DFT results

With HSE06, we obtain for HfZrO4 [P21] a calculated least direct gap of 5.86 eV.

Calculations on NiAsO$_{3}$ [P1, no. 1] with HSE06 yield a calculated least direct gap of 4.36 eV, a density of 5.01 g/cm³ and an energy above competing phases of 40 meV/atom.

With HSE06, we obtain for orthorhombic calcium manganese oxide a calculated least direct gap of 2.64 eV, a density of 4.67 g/cm³ and an energy above competing phases of 30 meV/atom. Experiment gives it an optical gap of 1.55 eV (at room temperature, from the onset of optical conductivity).

Calculations on Ga$_{7}$Al$_{8}$Sb$_{17}$ [P1, no. 1] (spin polarization neglected) with HSEsol yield a calculated least direct gap of 0.67 eV and a density of 4.96 g/cm³.

Calculations on ordered Mg$_{0.5}$Hg$_{0.5}$O [R$\bar{3}$m, no. 166] with HSE06 yield a calculated least direct gap of 3.65 eV.

With HSE06, we obtain for Nd4O4Se3 [Amm2] (remark: 4f levels left out) a calculated least direct gap of 2.24 eV. Measurements on Nd4O4Se3 (Amm2) find a band gap of 1.9 eV (powder, diffuse reflectance).

Calculations on Mg$_{2}$HgCdS$_{4}$ [I$\bar{4}$2m, no. 121] with HSE06 yield a calculated least direct gap of 2.58 eV and a calculated band gap with spin-orbit coupling of 2.56 eV.

With HSE06, we obtain for BaCuP [P6$_{3}$/mmc, no. 194] a calculated least direct gap of 0.94 eV, a density of 5.45 g/cm³ and an energy above competing phases of -86 meV/atom.